{"formula": "orthorhombic NbSi", "sg": "Pnma", "xc": "DFT-PBEsol", "remark": "without LO-TO splitting", "maximum zone-center phonon frequency (no LO-TO splitting) [cm-1]": 444}
{"formula": "cubic ordered Sr₀.₂₅Ca₀.₇₅O", "sg": "Pm3̄m", "xc": "vdW-DF-C09", "computed min. direct gap [eV]": 3.265}
{"formula": "orthorhombic Sc₃VO₄Br₄", "sg": "Fmm2", "case": "pressure: 1.5 GPa", "xc": "HSE06+D3(BJ)", "largest local spin magnetic moment μ_spin [μ_B]": 1.646}
{"formula": "trigonal InGa₂N₂As", "sg": "P3m1", "case": "pressure: 5 GPa", "xc": "PET-OMat-S (machine-learned potential)", "lowest zone-centre optic mode frequency (negative when imaginary) [cm-1]": 53.47}
{"formula": "trigonal CaScCu₂Pb₂", "sg": "P3̄m1", "xc": "DFT-HSE06", "E_form [eV atom⁻¹]": -0.40}
{"formula": "tetragonal CuAg₂SnSe₄", "sg": "I4̄", "xc": "DFT-PBEsol", "DOS near EF (about ±0.2 eV) [states/eV per atom]": 0.558}
{"formula": "HfTaTi2N4", "sg": "Pmmm", "xc": "DFT-r2SCAN", "ρ [g cm⁻³]": 10.23, "mean distance to the closest neighbouring atom [Å]": 2.167, "a [Å]": 3.087, "length of lattice vector b [Å]": 4.349, "unit cell dimension c [Å]": 6.183, "average distance from the Ta site to its 6 nearest neighbors [Å]": 2.176}
{"formula": "monoclinic Mo₃S₄SeTe", "sg": "Cm", "xc": "DFT (LDA)", "hole effective mass (harmonic mean over directions) [m_0]": 0.875}
{"formula": "orthorhombic chromium disilicide", "sg": "Fddd", "case": "(001) plane strained biaxially by +3%", "xc": "DFT-r2SCAN", "volume per atom [Å3/atom]": 12.0, "experimental value": "unstrained CrSi2 (P6422): volume 12.02 Å³/atom (diffraction)"}
{"formula": "rhombohedral LiInGe₂O₆", "sg": "R3", "xc": "SCAN+rVV10", "remark": "doubtful: it includes the strain energy of another functional's geometry", "E_form [eV atom⁻¹]": -1.92}
{"formula": "trigonal Sr₃Ti₂SnO₉", "sg": "P3̄m1", "xc": "DFT-PBEsol", "remark": "doubtful: two programs disagree under PBEsol", "static k value": 112.7}
{"formula": "tetragonal TiPtCu", "sg": "P4/nmm", "xc": "DFT-HSE06", "E_form [eV atom⁻¹]": -0.67}
{"formula": "Zr6Al2GaC3", "sg": "C2/m", "xc": "HSE03", "computed electronic band gap [eV]": 0.00}
{"formula": "cubic AgTeF₆", "sg": "Fm3̄m", "xc": "DFT-r2SCAN", "remark": "without LO-TO splitting", "maximum zone-center phonon frequency (no LO-TO splitting) [cm-1]": 462}
{"formula": "tetragonal ZrMoNi₂Ge₄", "sg": "P4mm", "xc": "DFT-HSE06", "E_form [eV atom⁻¹]": -0.40}
{"formula": "tetragonal Ba₂La₂InGa₃Al₄", "sg": "I4mm", "xc": "DFT-PBEsol", "bulk modulus B [GPa]": 34}
{"formula": "tetragonal Sr₂Y", "sg": "I4/mmm", "case": "same cell size and shape as Sr₂Ca", "xc": "DFT-PBEsol", "remark": "doubtful", "300 K lattice-scattering resistivity in the basal plane [μΩ-cm]": 112.6, "phonon-limited resistivity along the c axis at room temperature [μΩ-cm]": 198.6, "dimensionless electron–phonon coupling λel-ph": 0.431, "electron mean free path λ (300 K) [nm]": 2.345}
{"formula": "monoclinic Al₂Se₂S", "sg": "Cm", "xc": "r²SCAN+D3(BJ)", "mean first-shell distance at the Al site [Å]": 2.454}
{"formula": "tetragonal LaRh₂Zn₄", "sg": "I4/mmm", "xc": "DFT-PBEsol", "bulk modulus B [GPa]": 130}
{"formula": "TiRu7", "sg": "Fm-3m", "xc": "BLYP", "remark": "doubtful", "DOS near EF (about ±0.2 eV) [states/eV per atom]": 1.223}
{"formula": "monoclinic In₂Ga₂AsSb₂P", "sg": "Pm", "xc": "DFT-HSE06", "E_mix (ref. In₂Ga₂AsSb₃ and In₂Ga₂AsP₃, both Pm) [meV atom⁻¹]": 34.83}
{"formula": "cubic copper(I) selenide", "sg": "Pn3̄m", "xc": "DFT-PBEsol", "lowest zone-centre optic mode frequency (negative when imaginary) [cm-1]": -40.90}
{"formula": "monoclinic Ga₃AlBi₃As", "sg": "Pm", "xc": "MACE-MPA-0 (machine-learned potential)", "shear modulus (VRH average) [GPa]": 17.51, "Young's modulus (Voigt–Reuss–Hill average) [GPa]": 46.52, "Poisson's ratio (Voigt–Reuss–Hill average)": 0.329, "polycrystalline longitudinal sound velocity [km s⁻¹]": 3.283, "speed of sound (shear waves, polycrystal) [km s⁻¹]": 1.659, "Debye temperature from elastic constants [K]": 177.0}
{"formula": "cubic silicon", "sg": "Ia3̄", "case": "+1% biaxial (111) strain at constant perpendicular cell length", "xc": "vdW-DF2", "total energy per atom referenced to zero strain [meV atom⁻¹]": 2.207, "average in-plane stress (tensile positive) [GPa]": 1.685}